* monoclinic Bi$_2$ScSbTe$_6$ (space group Cm, no. 8), Bi$_{Te}$[0] (site 1 of 6), 30-atom cell, from the pure elements: PBE+D3(BJ) (remark: doubtful) ΔE$_f$ 0.92 eV
* CdLu$_2$S$_4$ thiospinel: LDA a-axis lattice constant 10.87 Å [measured: a = 11.045 Å (spinel)]
* trigonal MgPb$_2$SeTe$_2$ (space group P3m1, no. 156), Tl$_{Pb}$ (next to 6 Te), 1 in 8: MACE-MPA-0 (machine-learned potential) substitutional energy 0.30 eV
* wurtzite gallium antimonide (space group P6$_3$mc, no. 186), (11$\bar{2}$0) facet, 10.8 Å film: PBEsol+D3 VBM depth below vacuum 4.63 eV [measured: GaSb (F-43m): ionisation energy 4.8 eV (photoemission threshold)]
* tetragonal InTlAg$_2$I$_4$ (space group I422, no. 97): PBEsol calculated bandgap 0.75 eV
* monoclinic ordered HfS$_{0.5}$Se$_{1.5}$ (space group C2/m, no. 12), nanosheet, 3 layers: PBE+D3(BJ) ⟨d$_{NN}$⟩ 2.613 Å, z$_{max}$ − z$_{min}$ of the atomic positions 15.33 Å, mean interlayer distance 6.052 Å
* orthorhombic ordered Ta$_{0.25}$Nb$_{0.75}$O$_2$ (space group Cmmm, no. 65), (010) facet, 7.0 Å film: RPBE (remark: doubtful: it includes the strain energy of another functional's geometry) surface energy γ 0.77 J m-2
* D019 yttrium trialuminide (space group P6$_3$/mmc, no. 194), Ga$_{Al}$, 1 in 18: revPBE DOS near E$_F$ (about ±0.4 eV) 0.327 states/eV per atom
* hexagonal Nb$_2$TaN$_3$ (space group P$\bar{6}$m2, no. 187), C$_{N}$ (next to 3 Nb and 3 Ta), 8.33% C: r2SCAN (remark: doubtful) DOS near E$_F$ (about ±0.4 eV) 0.186 states/eV per atom
* cubic Cd$_4$Au$_3$AgSb$_4$ (space group P$\bar{4}$3m, no. 215): PBE (remark: doubtful) DOS near E$_F$ (about ±0.4 eV) 0.348 states/eV per atom
* monoclinic ordered Sn$_{0.5}$Ge$_{0.5}$S$_{0.75}$Te$_{0.25}$ (space group Pm, no. 6): rev-vdW-DF2 ΔE$_f$ -0.36 eV/atom
* triclinic PbSnSi$_3$Ge$_5$ (space group P1, no. 1): PET-MAD-S 1.6 (machine-learned potential) shear modulus (VRH average) 37.61 GPa, modulus of elasticity (Hill average) 94.11 GPa, frequency of the highest optical mode at Γ in the computed cell 383.6 cm⁻¹, mixing energy relative to Sn$_2$Si$_3$Ge$_5$ and Pb$_2$Si$_3$Ge$_5$ in the C2 structure 0.087 meV atom⁻¹, isotropic Poisson ratio (VRH) 0.251, polycrystalline longitudinal elastic wave velocity v$_l$ 4.646 km/s
* CdI2-type hafnium disulfide, nanosheet, 1 layer: optB88-vdW VBM depth below vacuum 6.58 eV
* rhombohedral In$_2$PBi (space group R3m, no. 160), (11$\bar{2}$0) facet, 6.6 Å film: PBEsol E$_{vac}$ − E$_{CBM}$ 4.49 eV
* tetragonal HfC (hafnium carbide) (space group I4/mmm, no. 139), P$_{C}$, under +1% of biaxial strain in the (001) plane, 12.5% P: PBEsol a-axis lattice constant 3.289 Å, length of lattice vector c 4.703 Å, average of the 6 shortest interatomic distances from the doping site 2.423 Å, per-atom volume change ΔV/V$_0$ 2.384 %
* orthorhombic ruthenium diboride, (100) facet, 4.3 Å film: r2SCAN DOS near E$_F$ (about ±0.2 eV) 0.386 states/eV per atom
* cubic TiTa (space group Pm$\bar{3}$m, no. 221), (110) facet, 9.3 Å film: EAM (force field) surface energy γ 1.67 J m-2
* SnSi3 (space group Pmma), (001) surface, 11.4 Å film, hydrogen-capped: PBEsol work function φ 3.91 eV
* rhombohedral ordered Mg$_{0.25}$Cd$_{0.75}$Te (space group R3m, no. 160), (11$\bar{2}$0) facet, 11.5 Å film: PET-OMat-S (machine-learned potential) surface energy γ 0.22 J m-2
* NaSbSSe (space group R3m), neutral Se-on-Na antisite, 28-atom cell: PBE average nearest-neighbor outward relaxation at the defect site 0.075 Å, greatest distance moved by any host atom 0.361 Å
* monoclinic Al$_5$NiCo (space group Cm, no. 8), (010) facet, 5.6 Å film: PBE DOS near E$_F$ (about ±0.2 eV) 0.617 states/eV per atom
* InAs, (110) film, about 9 Å thick, with Sb for the outermost As: PBE+D3(BJ) VBM depth below vacuum 4.42 eV
* anosovite-type tantalum(V) nitride: PBEsol ΔE$_f$ -1.17 eV/atom [measured: formation enthalpy -849.8 kJ/mol, or -1.101 eV/atom (powder, high-temperature oxide melt drop solution calorimetry)]
* WMo2S4Se2 (space group P3m1), neutral Mo vacancy (next to 6 S), 36-atom cell, from the pure elements: vdW-DF (remark: doubtful: it includes the strain energy of another functional's geometry) ΔE$_f$ 6.01 eV
* HfPdSi, (001) film, about 11 Å thick, with Ni for the outermost Si: PBEsol ⟨d$_{NN}$⟩ 2.498 Å, z$_{max}$ − z$_{min}$ of the atomic positions 9.829 Å, separation between a replacement atom and the closest atom in the rest of the thin film 2.532 Å
* hexagonal NbSe$_2$ (niobium diselenide) (space group P6$_3$/mmc, no. 194), nanosheet, 2 layers: PBE+D3(BJ) energy of cleavage 0.59 J m-2
* orthorhombic CuCoSi$_2$ (space group Pmn2$_1$, no. 31): LDA calculated bandgap 0.00 eV
* orthorhombic chromium monoboride, V$_{Cr}$[0], 24-atom cell: r2SCAN average nearest-neighbor outward relaxation at the defect site -0.041 Å, greatest distance moved by any host atom 0.048 Å
* orthorhombic Al$_2$GaSb$_3$ (space group Imm2, no. 44), (010) facet, 6.5 Å film: PBEsol E$_{vac}$ − E$_{CBM}$ 4.58 eV
* trigonal NbTaCN (space group P3m1, no. 156), V$_{C}$[0] (next to 6 Ta), 32-atom cell: PBEsol DOS near E$_F$ (about ±0.4 eV) 0.401 states/eV per atom
* TlGaSe2 (space group I4/mcm), (100) surface, 7.8 Å film: PBE VBM depth below vacuum 5.65 eV
* tetragonal In$_2$PN (space group P$\bar{4}$m2, no. 115), V$_{P}$[0], 32-atom cell: PBE (remark: doubtful) cell spin magnetic moment 0.926 μ_B